DFT results

With PBE0@PBE, we obtain for W4SSe7 (space group P3m1) a theoretical smallest direct gap of 2.214 eV.
Calculations on PbZrO3 (space group Cmcm) with DFT-PBEsol yield a theoretical smallest direct gap of 1.977 eV.
Calculations on LuTaO4 (space group P-4m2) with DFT-PBE (remark: doubtful) yield a theoretical smallest direct gap of 2.760 eV.
Calculations on Al4P2AsSb (space group Pmm2) with HSE06@PBE yield a theoretical smallest direct gap of 1.609 eV.
Calculations on Y2CdZrO6 (space group P21/c) (+1.5% uniaxial strain along [100]) with HSE06@PBE yield a theoretical smallest direct gap of 3.360 eV.
Calculations on GeSi7 (space group R3m) with DFT-PBE yield a theoretical smallest direct gap of 1.246 eV.
With DFT-PBE, we obtain for Ag2TaNbO6 (space group R3) a theoretical smallest direct gap of 1.742 eV.
As measured, Ba2In2O5 (Ima2) has an optical gap of 2.94 eV (at an unstated temperature, by diffuse reflectance spectroscopy, on a polycrystal). Calculations on orthorhombic Ba2In2O5 with DFT-PBEsol yield a theoretical smallest direct gap of 0.931 eV.
With RPBE, we obtain for Cd3HgSTe3 (space group Pm) (+0.5% biaxial strain in the (100) plane) (remark: doubtful: the gap is so narrow that the bands may be crossed or inverted) a theoretical smallest direct gap of 0.126 eV.
Calculations on InGa5As6 (space group Cm) with HSE03 yield a theoretical smallest direct gap of 0.557 eV.
Experimentally, HfO2 (monoclinic, P21/c) has a smallest direct gap of 5.61 eV (powder, 300 K, diffuse reflectance). Calculations on HfO2 (space group P-3m1) with DFT-PBEsol yield a theoretical smallest direct gap of 4.805 eV.
With DFT (r2SCAN), we obtain for Al3InN4 (space group Pm-3m) a theoretical smallest direct gap of 4.199 eV.
In the lab, unstrained TiO2 (anatase, I41/amd) shows a smallest direct gap of 3.5 eV. Calculations on anatase TiO2 (space group I41/amd) ((001) plane strained biaxially by -1.2%) with GFN1-xTB (tight binding) yield a theoretical smallest direct gap of 1.807 eV.
Experiment gives unstrained LaScO3 (Pnma) a band gap of 6.0 eV (onset of optical conductivity). Calculations on LaScO3 (space group P63/mmc) (uniaxial strain ε = +3% along [0001]) with DFT-PBEsol yield a theoretical smallest direct gap of 3.258 eV.
In experiments on unstrained AgAlTe2 (I-42d), the band gap is 2.27 eV (300 K, room-temperature measurement quoted from Tell et al.). Calculations on chalcopyrite AgAlTe2 (uniaxial strain ε = +1.5% along [100]) with DFT (LDA) yield a theoretical smallest direct gap of 1.079 eV.
Calculations on NbCl2Br2 (space group Cm) (at 6 GPa) with DFT-PBE yield a theoretical smallest direct gap of 0.772 eV.
With SCAN, we obtain for BaCa2Sn3O9 (space group P4/mmm) (constrained to the BaSr2Sn3O9 lattice) a theoretical smallest direct gap of 2.691 eV.
With PBE+D3(BJ), we obtain for SnCl4 (space group P2/c) a theoretical smallest direct gap of 2.321 eV.
In experiments on GaP (F-43m), the smallest direct gap is 2.9 eV (300 K). Calculations on cubic GaP with DFT-PBEsol yield a theoretical smallest direct gap of 1.810 eV.
With DFT-PBEsol, we obtain for a 2D form of GeSnS2Se2 (+2.4% uniaxial strain along the shortest lattice vector) a theoretical smallest direct gap of 0.589 eV.
Calculations on MgCdZn2S4 (space group P3m1) ((0001) plane strained biaxially by +1.5%, remaining dimensions unchanged) with HSE06+D3(BJ) yield a theoretical smallest direct gap of 2.744 eV.
With HSE06@PBE, we obtain for CsNaSeO4 (space group P-3m1) a theoretical smallest direct gap of 5.423 eV.
Measurements on BaZr0.5Sn0.5O3 (alloy, Pm-3m) find a band gap of 4.2 eV (UV-vis diffuse reflectance at room temperature). With r2SCAN0, we obtain for Ba2ZrSnO6 (space group P4/mmm) a theoretical smallest direct gap of 6.118 eV.
With GW (G₀W₀@PBE), we obtain for Sr3GeSe (space group P3m1) a theoretical smallest direct gap of 1.073 eV.
With r2SCAN+rVV10, we obtain for cubic GeTe (space group Fm-3m) a theoretical smallest direct gap of 0.148 eV.
As measured, Al0.5In0.5N (alloy, wurtzite, P63mc) has an optical gap of 2.56 eV (film, sputtered on sapphire, degenerate n-type 10^20-10^21 cm-3, Burstein-Moss shifted). Calculations on InAlN2 (space group P3m1) with DFT-PBEsol yield a theoretical smallest direct gap of 0.846 eV.
With DFT-PBEsol, we obtain for Li2TaNbO6 (space group R-3) ((0001) plane strained biaxially by +2.4%) a theoretical smallest direct gap of 2.863 eV.
With HSE06@PBE, we obtain for Ga2Al2GeO8 (space group C2/m) (uniaxial strain ε = +0.5% along [010]) a theoretical smallest direct gap of 4.895 eV.
With GFN1-xTB (tight binding), we obtain for a sheet of WMoSe4 (+0.75% uniaxial strain in its plane, at right angles to a shortest lattice vector) a theoretical smallest direct gap of 1.601 eV.
Calculations on Si2N2O (space group Cmc21) ((010) plane strained biaxially by -1.5%) with DFT-PBEsol yield a theoretical smallest direct gap of 5.079 eV.
Calculations on Ga2Al3BN6 (space group P3m1) with DFT-PBE yield a theoretical smallest direct gap of 2.837 eV.
Measurements on BaSrTi2O6 (alloy, Pm-3m) find a smallest direct gap of 3.96 eV (film, optical transmittance). With GLLB-SC, we obtain for BaSrTi2O6 (space group Fm-3m) ((001) plane strained biaxially by +1.5%, remaining dimensions unchanged) a theoretical smallest direct gap of 3.685 eV.